KAmSe2 (potassium americium selenide) (R-3m, #166) by r²SCAN+rVV10 -> unscreened Drude plasma frequency ħω_p 1.56 eV, smallest principal value of unscreened ħω_p 0.51 eV, lowest-energy plasmon 0.93 eV, above-plasmon transparency window width 0.00 eV, fraction of incident sunlight absorbed by an opaque specimen 80 %, luminous transmittance of a 10 nm thick film 67 %
AcRuSiH (P4/nmm) by r2SCAN -> unscreened Drude plasma frequency ħω_p 2.51 eV, smallest principal value of unscreened ħω_p 2.38 eV, lowest-energy plasmon 13.84 eV, fraction of incident sunlight absorbed by an opaque specimen 57 %, luminous transmittance of a 10 nm thick film 36 %, spectral width of the hyperbolic regime 0.00 eV
TbPdGa2 intermetallic (Cmcm, #63) by r2SCAN -> unscreened Drude plasma frequency ħω_p 4.32 eV, smallest principal value of unscreened ħω_p 4.19 eV, lowest-energy plasmon 14.04 eV, quasi-static Q_LSPR (−ε_1/ε_2) at 633 nm 0.06, fraction of incident sunlight absorbed by an opaque specimen 43 %, luminous transmittance of a 10 nm thick film 27 %
vanadium (Pm-3n, #223) by r2SCAN -> unscreened Drude plasma frequency ħω_p 2.42 eV, lowest-energy plasmon 11.04 eV, quasi-static Q_LSPR (−ε_1/ε_2) at 633 nm 0.09, fraction of incident sunlight absorbed by an opaque specimen 35 %, luminous transmittance of a 10 nm thick film 16 %, average interband ε₂ between 800 and 2500 nm 71; vs lab value: V (Im-3m): plasma energy = 5.16 eV (Drude fit by eye to infrared optical constants)
Y5RhS4 (I4/mmm) by r2SCAN -> unscreened Drude plasma frequency ħω_p 3.89 eV, smallest principal value of unscreened ħω_p 2.58 eV, lowest-energy plasmon 13.16 eV, quasi-static Q_LSPR (−ε_1/ε_2) at 633 nm 0.36, fraction of incident sunlight absorbed by an opaque specimen 44 %, luminous transmittance of a 10 nm thick film 59 %
Ca2MgSn9 intermetallic (P4/mmm, #123) by r2SCAN -> unscreened Drude plasma frequency ħω_p 5.08 eV, lowest-energy plasmon 13.16 eV, quasi-static Q_LSPR (−ε_1/ε_2) at 633 nm 1.8, fraction of incident sunlight absorbed by an opaque specimen 16 %, luminous transmittance of a 10 nm thick film 18 %, spectral width of the hyperbolic regime 0.00 eV
Pd2AgBi intermetallic (Fm-3m, #225) by r2SCAN -> unscreened Drude plasma frequency ħω_p 5.93 eV, lowest-energy plasmon 11.37 eV, fraction of incident sunlight absorbed by an opaque specimen 41 %, luminous transmittance of a 10 nm thick film 32 %, average interband ε₂ between 800 and 2500 nm 24
Y3Rh9Sn3P2 (P-62m) by r2SCAN -> unscreened Drude plasma frequency ħω_p 3.29 eV, smallest principal value of unscreened ħω_p 1.80 eV, lowest-energy plasmon 17.81 eV, fraction of incident sunlight absorbed by an opaque specimen 45 %, luminous transmittance of a 10 nm thick film 26 %, spectral width of the hyperbolic regime 0.00 eV
Zr2Ru5ZnSi2 (zirconium ruthenium zinc silicide) (P4/mbm, #127) by r2SCAN -> unscreened Drude plasma frequency ħω_p 2.77 eV, smallest principal value of unscreened ħω_p 2.10 eV, lowest-energy plasmon 20.68 eV, fraction of incident sunlight absorbed by an opaque specimen 48 %, luminous transmittance of a 10 nm thick film 19 %, spectral width of the hyperbolic regime 0.00 eV
CrNi2B4 (chromium nickel boride) (Immm, #71) by r2SCAN -> unscreened Drude plasma frequency ħω_p 2.70 eV, smallest principal value of unscreened ħω_p 2.25 eV, lowest-energy plasmon 23.65 eV, fraction of incident sunlight absorbed by an opaque specimen 47 %, luminous transmittance of a 10 nm thick film 23 %, spectral width of the hyperbolic regime 0.00 eV
Ca4Ag3Au intermetallic (P4/mmm, #123) by r2SCAN -> unscreened Drude plasma frequency ħω_p 6.17 eV, lowest-energy plasmon 10.27 eV, quasi-static Q_LSPR (−ε_1/ε_2) at 633 nm 1.0, fraction of incident sunlight absorbed by an opaque specimen 29 %, luminous transmittance of a 10 nm thick film 52 %, spectral width of the hyperbolic regime 0.00 eV
Zr4N3 (zirconium nitride) (C2/m, #12) by r2SCAN -> unscreened Drude plasma frequency ħω_p 3.98 eV, smallest principal value of unscreened ħω_p 3.35 eV, lowest-energy plasmon 15.16 eV, fraction of incident sunlight absorbed by an opaque specimen 40 %, luminous transmittance of a 10 nm thick film 19 %, spectral width of the hyperbolic regime 0.00 eV
FeRhAu intermetallic (Cmcm, #63) by r2SCAN -> unscreened Drude plasma frequency ħω_p 4.97 eV, smallest principal value of unscreened ħω_p 4.67 eV, quasi-static Q_LSPR (−ε_1/ε_2) at 633 nm 0.21, fraction of incident sunlight absorbed by an opaque specimen 35 %, luminous transmittance of a 10 nm thick film 20 %, spectral width of the hyperbolic regime 0.00 eV
Mg4In3Ga2 intermetallic (C2/m, #12) by r2SCAN -> unscreened Drude plasma frequency ħω_p 6.37 eV, smallest principal value of unscreened ħω_p 4.63 eV, lowest-energy plasmon 12.04 eV, quasi-static Q_LSPR (−ε_1/ε_2) at 633 nm 0.70, fraction of incident sunlight absorbed by an opaque specimen 22 %, luminous transmittance of a 10 nm thick film 12 %
Hf3Pd2Ga4 intermetallic (C2/m, #12) by r2SCAN -> unscreened Drude plasma frequency ħω_p 3.34 eV, smallest principal value of unscreened ħω_p 2.80 eV, lowest-energy plasmon 15.97 eV, fraction of incident sunlight absorbed by an opaque specimen 45 %, luminous transmittance of a 10 nm thick film 27 %, spectral width of the hyperbolic regime 0.00 eV
Sr2Pd3Ge (strontium palladium germanide) (R-3m, #166) by r2SCAN -> unscreened Drude plasma frequency ħω_p 4.22 eV, smallest principal value of unscreened ħω_p 3.57 eV, lowest-energy plasmon 11.17 eV, quasi-static Q_LSPR (−ε_1/ε_2) at 633 nm 0.43, fraction of incident sunlight absorbed by an opaque specimen 41 %, luminous transmittance of a 10 nm thick film 37 %
NbMoB3 (niobium molybdenum boride) (Cmcm, #63) by r2SCAN -> unscreened Drude plasma frequency ħω_p 5.38 eV, smallest principal value of unscreened ħω_p 3.64 eV, quasi-static Q_LSPR (−ε_1/ε_2) at 633 nm 0.64, fraction of incident sunlight absorbed by an opaque specimen 33 %, luminous transmittance of a 10 nm thick film 23 %, average interband ε₂ between 800 and 2500 nm 59
NiPt3 intermetallic (Pmmm, #47) by r2SCAN -> unscreened Drude plasma frequency ħω_p 6.67 eV, smallest principal value of unscreened ħω_p 6.13 eV, quasi-static Q_LSPR (−ε_1/ε_2) at 633 nm 0.71, fraction of incident sunlight absorbed by an opaque specimen 25 %, luminous transmittance of a 10 nm thick film 17 %, spectral width of the hyperbolic regime 0.00 eV
SrPd3Si (Imma) by r2SCAN -> unscreened Drude plasma frequency ħω_p 3.91 eV, smallest principal value of unscreened ħω_p 3.48 eV, fraction of incident sunlight absorbed by an opaque specimen 46 %, luminous transmittance of a 10 nm thick film 27 %, spectral width of the hyperbolic regime 0.00 eV, average interband ε₂ between 800 and 2500 nm 20
MnCu2Zn intermetallic (Fm-3m, #225) by r2SCAN -> unscreened Drude plasma frequency ħω_p 7.80 eV, lowest-energy plasmon 13.73 eV, quasi-static Q_LSPR (−ε_1/ε_2) at 633 nm 2.2, fraction of incident sunlight absorbed by an opaque specimen 27 %, luminous transmittance of a 10 nm thick film 54 %, average interband ε₂ between 800 and 2500 nm 15
SrPdAl11 intermetallic (C2/m, #12) by r2SCAN -> unscreened Drude plasma frequency ħω_p 6.17 eV, smallest principal value of unscreened ħω_p 4.86 eV, lowest-energy plasmon 14.84 eV, quasi-static Q_LSPR (−ε_1/ε_2) at 633 nm 0.85, fraction of incident sunlight absorbed by an opaque specimen 21 %, luminous transmittance of a 10 nm thick film 12 %
ScTiGe4 (scandium titanium germanide) (Amm2, #38) by r2SCAN -> unscreened Drude plasma frequency ħω_p 3.90 eV, smallest principal value of unscreened ħω_p 2.52 eV, lowest-energy plasmon 17.59 eV, fraction of incident sunlight absorbed by an opaque specimen 41 %, luminous transmittance of a 10 nm thick film 17 %, spectral width of the hyperbolic regime 0.00 eV
La2ScPt4Zn3 intermetallic (P-4m2, #115) by r2SCAN -> unscreened Drude plasma frequency ħω_p 3.54 eV, smallest principal value of unscreened ħω_p 2.85 eV, lowest-energy plasmon 11.30 eV, quasi-static Q_LSPR (−ε_1/ε_2) at 633 nm 0.26, fraction of incident sunlight absorbed by an opaque specimen 41 %, luminous transmittance of a 10 nm thick film 33 %
HfNb2Ge (hafnium niobium germanide) (Cmcm, #63) by r2SCAN -> unscreened Drude plasma frequency ħω_p 4.09 eV, smallest principal value of unscreened ħω_p 2.63 eV, lowest-energy plasmon 19.35 eV, quasi-static Q_LSPR (−ε_1/ε_2) at 633 nm 0.13, fraction of incident sunlight absorbed by an opaque specimen 39 %, luminous transmittance of a 10 nm thick film 21 %